First-principles data

Within HSE06, trigonal Ce(HPO3)2 in P-3m1 is found to have a calculated bandgap of 3.24 eV.
KBrO3 in R3m was studied in HSE06, where its calculated bandgap equals 5.20 eV.
Within DD-RSH-CAM with spin-orbit coupling, monoclinic PbMgI4 in P2/m is found to have a calculated bandgap of 3.30 eV.
Within r2SCAN, tetragonal YZrTi2Si2 in P4/nmm is found to have a calculated bandgap of 0.00 eV.
hexagonal NaBaBi in P-62m was studied in r2SCAN+rVV10, where its calculated bandgap equals 0.88 eV.
rhombohedral Ba2Sr2Cu15 in R-3m was studied in PBE, where its calculated bandgap equals 0.00 eV.
orthorhombic Mn3Fe6Ga3Ge2 in Pmm2 was studied in r2SCAN, where its calculated bandgap equals 0.00 eV.
Within HSE06, monoclinic LiAs (lithium monoarsenide) in P21/c is found to have a calculated bandgap of 0.99 eV.
monoclinic NaYIn2Br6 in P21/c was studied in PBE, where its calculated bandgap equals 3.18 eV.
tetragonal KTlCo2O4 in I-4 was studied in r2SCAN+U, where its calculated bandgap equals 0.57 eV.
Within vdW-DF3-opt2, rhombohedral Pm2SnI2 in R-3m (remark: 4f levels left out) is found to have a calculated bandgap of 0.00 eV.
CaPdSi3 in I4mm was studied in r2SCAN, where its calculated bandgap equals 0.00 eV.
Within optB86b-vdW, Pb(AsF6)F3 in C2/c is found to have a calculated bandgap of 1.36 eV.
Within HSE06, monoclinic CdSnF4 in C2/c is found to have a calculated bandgap of 3.39 eV.
In the lab, Ba2YTaO6 (Fm-3m) shows a band gap of 4.6 eV (powder, diffuse reflectance). Within PBEsol, Ba2YTaO6 in I4/m is found to have a calculated bandgap of 3.59 eV.
In the lab, Ca2InN (Cmcm) shows a band gap of 0 eV (a metal, no gap). orthorhombic Ca2InN in Cmcm was studied in r2SCAN+rVV10, where its calculated bandgap equals 0.00 eV.
When SrTiO3 (I4/mcm) is measured, the band gap is 3.26 eV (perovskite, single crystal, 3 K, optical absorption). tetragonal strontium titanium oxide in I4/mcm was studied in HSE06, where its calculated bandgap equals 3.39 eV.
Sc2CBr2 in R-3m was studied in QSGW, where its calculated bandgap equals 2.22 eV.
Measurements on SrB4O7 (Pmn21) find an optical gap of 10.33 eV (orthorhombic Pmn21, optical absorption edge). orthorhombic SrB4O7 (strontium tetraborate) in Pmn21 was studied in HSE06, where its calculated bandgap equals 9.22 eV.
Within r2SCAN+rVV10, cubic NiSe2 (nickel diselenide) in Fd-3m is found to have a calculated bandgap of 0.00 eV.
Within HSE06, orthorhombic NdPS in Pnma (remark: 4f levels left out) is found to have a calculated bandgap of 0.76 eV.
orthorhombic TlZnCl3 in Pnma was studied in HSE06, where its calculated bandgap equals 3.66 eV.
cubic potassium magnesium trichloride was studied in DD-RSH-CAM, where its calculated bandgap equals 8.14 eV.
tetragonal YSbO4 in I41/a was studied in r2SCAN, where its calculated bandgap equals 3.26 eV.
Measurements on PbCu2SiS4 (α, trigonal) find a band gap of 1.69 eV. Within r2SCAN, monoclinic PbCu2SiS4 in Cc is found to have a calculated bandgap of 1.73 eV.
Mo2O5Cl2 in C2/m was studied in HSE06, where its calculated bandgap equals 3.06 eV.
orthorhombic TbRe4Si2 in Cmmm was studied in r2SCAN (remark: 4f levels left out), where its calculated bandgap equals 0.00 eV.
Within r2SCAN, monoclinic Hg2AsCl2 in C2/m is found to have a calculated bandgap of 1.70 eV.
hexagonal BaCuSi in P63/mmc was studied in PBE, where its calculated bandgap equals 0.00 eV.
rhombohedral NaNbF6 (sodium hexafluoroniobate(V)) in R-3 was studied in GW (G0W0@r2SCAN), where its calculated bandgap equals 10.43 eV.
NaGe2N3 in Cmc21 was studied in HSE06, where its calculated bandgap equals 4.01 eV.
Measurements on CuTaS3 (Pnma) find an optical gap of 1.0 eV (roughly, at an unstated temperature, by diffuse reflectance, on a powder). orthorhombic CuTaS3 in Pnma was studied in r2SCAN, where its calculated bandgap equals 0.61 eV.